compound, space group, system, theory, remark, result, measured
tetragonal FrCdP, P4/nmm, -, HSE06, -, calculated band gap Eg 0.80 eV, -
hexagonal CuTiGe(112̄0) slab, P6₃mc, thickness t = 4.1 Å, r2SCAN+SOC, doubtful: it includes the strain energy of another functional's geometry, surface energy γ 1.56 J/m2, -
Sn2TiO4, P42/mbc, "Mn substituting for Sn, 1 in 8", PBE0-1/3, -, calculated largest gap near EF 3.273 eV; calculated HOMO-LUMO gap 3.273 eV; net spin magnetic moment per cell 5 μB; maximum local spin moment 4.232 μB, "undoped Sn2TiO4 (P42/mbc): band gap = 1.5 eV (powder, surface photovoltage spectroscopy)"
monoclinic Au₉Sn, C2/m, -, HISS, -, calculated band gap Eg 0.00 eV, -
Co9Ag7, P3m1, "Ru substituting for Co (site 2 of 9), 3.7% Ru", N12, -, electronic density of states near the Fermi level (within about 0.4 eV) 0.885 states/eV per atom; spin polarisation in the vicinity of the Fermi level -58.22 %; net spin magnetic moment per cell 40.64 μB; maximum local spin moment 1.638 μB, -
monoclinic Ta₃NbMoS₁₀, Cm, "substitutional selenium on the sulfur site (site 7 of 10), sublattice concentration 1/30", r2SCAN+D3(BJ), -, substitutional energy 0.55 eV, -
tetragonal Hf₅TaFe₄(110) slab, P4/mmm, thickness t = 8.8 Å, r2SCAN, -, surface energy γ 2.41 J/m2, -
orthorhombic CoNi₃Cu₄, Cmm2, "neutral cobalt vacancy defect, 32 atoms per supercell, pure elements as reference", PBEsol, -, energy of formation 1.01 eV, -
monoclinic CaHfSiO₅, C2/c, "substitutional bismuth on the silicon site, sublattice concentration 1/4", MGGAC, -, net spin magnetic moment per cell 1 μB; maximum local spin moment 0.237 μB, -
tetragonal Sr₃Pt₄Al₄, I4̄2m, "neutral aluminum-on-platinum antisite defect, 33 atoms per supercell", r2SCAN, -, average displacement of first-nearest-neighbor atoms away from the defect site 0.085 angstrom; maximum atomic displacement in the host lattice 0.195 angstrom, -
monoclinic Co₁₁Pd₃Ni₂, Pm, -, r2SCAN, -, unit-cell edge length a 5.144 angstrom; lattice parameter b 4.102 angstrom; c-axis lattice parameter 9.144 angstrom, -
orthorhombic Cu₂HgSiS₂Se₂, Fmm2, "substitutional iron on the silicon site, sublattice concentration 1/4", r2SCAN, -, unit-cell edge length a 7.915 angstrom; lattice parameter b 7.932 angstrom; c-axis lattice parameter 10.67 angstrom; average distance from the dopant site to its 4 nearest neighbors 2.312 angstrom; relative change in volume per atom 0.449 %, -
Zn2GeSiN4, I-42m, -, optB88-vdW, -, calculated largest gap near EF 1.898 eV; calculated HOMO-LUMO gap 1.898 eV, -
orthorhombic Pu (plutonium), Fddd, "(010)-oriented surface, thickness t = 9.7 Å", r2SCAN, -, surface energy γ 2.10 J/m2, -
NiAl12, Im-3, "neutral Al-on-Ni antisite, 52-atom cell, Ni-rich", PBEsol, -, energy of formation 1.60 eV, -
orthorhombic BaIr₂Ga₃, Cmcm, "substitutional aluminum on the gallium site (6-fold site), sublattice concentration 1/12", r2SCAN, -, electronic density of states near the Fermi level (within about 0.4 eV) 0.406 states/eV per atom, -
orthorhombic Si₈C₇Ge, Amm2, "neutral carbon vacancy defect (site 4 of 4), 32 atoms per supercell", PBEsol, -, electronic density of states near the Fermi level (within about 0.4 eV) 0.086 states/eV per atom, -
orthorhombic CdZn₃Se₄, Pmm2, "neutral zinc-on-cadmium antisite defect, 32 atoms per supercell", r2SCAN, -, average displacement of first-nearest-neighbor atoms away from the defect site -0.153 angstrom; maximum atomic displacement in the host lattice 0.161 angstrom, -
InNiO3, R3c, "(11-20) surface, 5.2 Å film", HISS, -, calculated band gap Eg 2.18 eV, -
tetragonal RhPt₃Zn₄, P4/mmm, "substitutional magnesium on the zinc site, sublattice concentration 1/16", r2SCAN+SOC, doubtful: it includes the strain energy of another functional's geometry, substitutional energy -0.50 eV, -
orthorhombic In₂VO₅(001) slab, Cmcm, thickness t = 10.3 Å, MVS, -, net spin moment 0.12 μB/atom, -
orthorhombic Zr₂WMoS₈, Pmm2, "neutral sulfur vacancy defect (next to 1 W and 2 Zr), 24 atoms per supercell, pure elements as reference", HSE06+D3(BJ), doubtful: it includes the strain energy of another functional's geometry, energy of formation 2.91 eV, -
rhombohedral Cd₂STe(112̄0) slab, R3m, thickness t = 6.5 Å, r2SCAN, -, calculated lowest direct band-gap energy E_dir 1.902 eV, -
Nb6PtAg, Pm-3, "Au substituting for Ag, 1 in 4", PET-OMAD-S (machine-learned potential), -, substitutional energy -1.25 eV, -